| Formula | Space group | System | Theory | Remark | Result | observed |
|---|---|---|---|---|---|---|
| trigonal CsF6KSe | P312, No. 149 | - | MS-PBEl | - | calculated largest eigenvalue gap in the neighborhood of the Fermi level 4.771 eV; calculated energy separation between the highest filled and lowest empty states 4.771 eV | - |
| triclinic BaO12Sc2Se4 | P-1, No. 2 | - | HSE06 | - | calculated largest eigenvalue gap in the neighborhood of the Fermi level 5.638 eV; calculated energy separation between the highest filled and lowest empty states 5.638 eV | - |
| kesterite Cu2ZnGeS4 | I-4 | P substituting for Ge, 1 in 5 | HSE06 | - | calculated largest eigenvalue gap in the neighborhood of the Fermi level 0.823 eV; calculated energy separation between the highest filled and lowest empty states 0.536 eV; net μ_spin per cell 0.998 μB; largest atomic spin magnetic moment 0.118 μB | undoped Cu2ZnGeS4 (kesterite, I-4): optical gap = 1.85 eV (powder, 298 K, direct-transition Tauc plot, synthesized with 5% sulfur excess, diffuse reflectance) |
| hexagonal KLaO2 | P6_3/mmc, No. 194 | neutral missing O atom, 32-atom simulation cell | DSH | - | calculated largest eigenvalue gap in the neighborhood of the Fermi level 4.125 eV; calculated energy separation between the highest filled and lowest empty states 2.115 eV | - |
| tetragonal Br6NaRb2Sc | I4/m, No. 87 | neutral missing Br atom (4-fold site), 30-atom simulation cell | r²SCAN+rVV10 | - | calculated largest eigenvalue gap in the neighborhood of the Fermi level 3.499 eV; calculated energy separation between the highest filled and lowest empty states 0.000 eV | - |
| monoclinic Ag2SiTe3 | Cm, No. 8 | Pb incorporated on the Ag sublattice, 1-in-12 replacement | HSE06 | - | calculated largest eigenvalue gap in the neighborhood of the Fermi level 0.680 eV; calculated energy separation between the highest filled and lowest empty states 0.000 eV | - |
| orthorhombic Cu2GeS2Se2Zn | Fmm2, No. 42 | neutral interstitial Ar, 40-atom simulation cell | DD-RSH-CAM | - | calculated largest eigenvalue gap in the neighborhood of the Fermi level 1.608 eV; calculated energy separation between the highest filled and lowest empty states 1.608 eV | Cu2GeS2Se2Zn (alloy, I-4): band gap = 1.69 eV (film, external quantum efficiency edge) |
| rhombohedral AcI6KNa2 | R3, No. 146 | neutral Ac antisite on the Na site (site 1 of 2), 30-atom simulation cell | HSE06 | - | calculated largest eigenvalue gap in the neighborhood of the Fermi level 3.070 eV; calculated energy separation between the highest filled and lowest empty states 1.046 eV; net μ_spin per cell 2 μB; largest atomic spin magnetic moment 0.308 μB | - |
| monoclinic Mg3SSe2 | Cc, No. 9 | Cl incorporated on the S sublattice, 1-in-6 replacement | MS0 | - | calculated largest eigenvalue gap in the neighborhood of the Fermi level 3.636 eV; calculated energy separation between the highest filled and lowest empty states 0.000 eV | - |
| Al6P5As | C222 | N substituting for As, 1 in 6 | HSE06 | - | calculated largest eigenvalue gap in the neighborhood of the Fermi level 2.119 eV; calculated energy separation between the highest filled and lowest empty states 2.119 eV | - |
| SnGe6Si | Amm2 | neutral Ge-on-Sn antisite, 32-atom cell | HSE06 | - | calculated largest eigenvalue gap in the neighborhood of the Fermi level 0.348 eV; calculated energy separation between the highest filled and lowest empty states 0.348 eV | - |
| trigonal GaInN3Sc | P-3m1, No. 164 | Ti incorporated on the Sc sublattice, 1-in-8 replacement | PBEsol | - | calculated largest eigenvalue gap in the neighborhood of the Fermi level 1.300 eV; calculated energy separation between the highest filled and lowest empty states 0.000 eV | - |
| orthorhombic Ge4NiPt3Ti4 | Amm2, No. 38 | - | HSE06 | - | calculated largest eigenvalue gap in the neighborhood of the Fermi level 1.120 eV; calculated energy separation between the highest filled and lowest empty states 1.120 eV | - |
| orthorhombic MgO5ScTa | Amm2, No. 38 | N incorporated on the O sublattice (site 2 of 6), 1-in-30 replacement | DD-PBE0 | doubtful | calculated largest eigenvalue gap in the neighborhood of the Fermi level 3.126 eV | - |
| cubic Br3Ca3Sb | Pm-3m, No. 221 | Si incorporated on the Sb sublattice, 1-in-4 replacement | SCAN0 | - | calculated largest eigenvalue gap in the neighborhood of the Fermi level 2.473 eV; calculated energy separation between the highest filled and lowest empty states 0.000 eV | - |
| triclinic As3Ga3In4Sb4 | P1, No. 1 | - | CAM-B3LYP | - | calculated largest eigenvalue gap in the neighborhood of the Fermi level 2.507 eV; calculated energy separation between the highest filled and lowest empty states 2.507 eV | - |
| tetragonal Cd2Mg2Te5Zn | I-4m2, No. 119 | In incorporated on the Cd sublattice, 25% In-doped | r2SCAN | doubtful: the moment doesn't fit the electron count, so bands are partly filled on this k-mesh | calculated largest eigenvalue gap in the neighborhood of the Fermi level 1.184 eV; calculated energy separation between the highest filled and lowest empty states 0.000 eV | - |
| cubic silver tetracyanoborate | P-43m, No. 215 | Cr incorporated on the B sublattice, 1-in-4 replacement | HSE06 | - | calculated largest eigenvalue gap in the neighborhood of the Fermi level 1.826 eV; calculated energy separation between the highest filled and lowest empty states 1.074 eV; net μ_spin per cell 3 μB; largest atomic spin magnetic moment 2.806 μB | - |
| monoclinic Hg2S3SeZn2 | Pm, No. 6 | neutral missing S atom (site 3 of 3), 32-atom simulation cell | evGW0@PBEsol | - | calculated largest eigenvalue gap in the neighborhood of the Fermi level 1.966 eV; calculated energy separation between the highest filled and lowest empty states 1.966 eV | - |
| Ag2In2SiSe6 | Cc | - | HSE06 | - | calculated largest eigenvalue gap in the neighborhood of the Fermi level 1.530 eV; calculated energy separation between the highest filled and lowest empty states 1.530 eV | optical gap = 1.72 eV (single crystal, 200 K) |
| orthorhombic B2Ga2O7Sr | Cmcm, No. 63 | neutral missing O atom (site 1 of 4), 48-atom simulation cell | HSE06 | - | calculated largest eigenvalue gap in the neighborhood of the Fermi level 5.032 eV; calculated energy separation between the highest filled and lowest empty states 5.032 eV | - |
| trigonal Cd2SeTe5Zn4 | P3m1, No. 156 | neutral missing Te atom (site 2 of 5), 36-atom simulation cell | r2SCAN | - | calculated largest eigenvalue gap in the neighborhood of the Fermi level 0.792 eV; calculated energy separation between the highest filled and lowest empty states 0.792 eV | - |
| orthorhombic strontium orthostannate | Cmce, No. 64 | - | WC | - | calculated largest eigenvalue gap in the neighborhood of the Fermi level 2.926 eV; calculated energy separation between the highest filled and lowest empty states 2.926 eV | optical gap = 4.6 eV (roughly, at an unstated temperature, by optical absorption) |
| trigonal Ba3MgNbO9Ta | P3m1, No. 156 | neutral missing O atom (next to 1 Mg and 1 Ta), 30-atom simulation cell | HSE06 | - | calculated largest eigenvalue gap in the neighborhood of the Fermi level 3.099 eV; calculated energy separation between the highest filled and lowest empty states 0.586 eV | - |
| monoclinic AlGa5NP5 | Pm, No. 6 | neutral interstitial Li, 24-atom simulation cell | HSE06 | - | calculated largest eigenvalue gap in the neighborhood of the Fermi level 0.730 eV; calculated energy separation between the highest filled and lowest empty states 0.000 eV | - |
| Cs2MoOCl5 | I4mm | N substituting for O, 1 in 4 | RS-DDH | doubtful | calculated largest eigenvalue gap in the neighborhood of the Fermi level 3.221 eV | - |
| Rb2AuCl | R-3m | - | HSE06 | - | calculated largest eigenvalue gap in the neighborhood of the Fermi level 3.138 eV; calculated energy separation between the highest filled and lowest empty states 3.138 eV | - |
| orthorhombic cadmium titanate | Pmc2_1, No. 26 | vanadium incorporated on the Ti sublattice, 1-in-8 replacement | HSE06 | doubtful | calculated largest eigenvalue gap in the neighborhood of the Fermi level 2.751 eV | undoped CdTiO3 (phase not stated): band gap = 2.8 eV |
| montroydite (mercuric oxide) | - | - | rVV10 | - | calculated largest eigenvalue gap in the neighborhood of the Fermi level 1.034 eV; calculated energy separation between the highest filled and lowest empty states 1.034 eV | band gap = 2.2 eV |
| cubic CsHgRbTe | F-43m, No. 216 | Sb incorporated on the Te sublattice, 1-in-8 replacement | HSE06 | - | calculated largest eigenvalue gap in the neighborhood of the Fermi level 0.982 eV; net μ_spin per cell 1 μB | - |
| monoclinic F3Sn | C2/c, No. 15 | O incorporated on the F sublattice (site 1 of 3), 1-in-36 replacement | r2SCAN | - | calculated largest eigenvalue gap in the neighborhood of the Fermi level 1.377 eV; calculated energy separation between the highest filled and lowest empty states 0.638 eV | - |
| monoclinic Ge3Si | Cm, No. 8 | neutral Si antisite on the Ge site (site 5 of 12), 64-atom simulation cell | PBEsol | - | calculated largest eigenvalue gap in the neighborhood of the Fermi level 0.362 eV; calculated energy separation between the highest filled and lowest empty states 0.362 eV | - |